Simulation summary

MS1 predicts that FeCoNi (Pnma, no. 62) has a net moment of 1.7 μB/atom. When Fe0.3333Co0.3333Ni0.3333 (alloy, Fm-3m) is measured, the saturation moment per atom is 1.7 μB (5 K, SQUID magnetometry).